Calculated properties

tetragonal rutile VO2, (110) biaxial strain, ε = +2.4% | PET-OMat-S (machine-learned potential) (remark: doubtful: it relaxed to a cell whose proportions differ from the given one's by over 8%) | V/N: 11 Å3/atom [measured: unstrained VO2 (P42/mnm): volume 9.77 Å³/atom (diffraction)]
Nb2AlC MAX phase (P63/mmc), at 6 GPa | GGA-PBE (remark: without LO-TO splitting) | highest Γ-point phonon frequency: 652 1/cm
ordered Zr0.25Ti0.75O2 (No. 71), (001) biaxial strain, ε = +1% | r²SCAN | V/N: 11 Å3/atom
ordered PbZr0.5Ti0.5O3 (No. 25) | r²SCAN (remark: doubtful: it includes the strain energy of another functional's geometry) | ΔHf: -2.7 eV atom⁻¹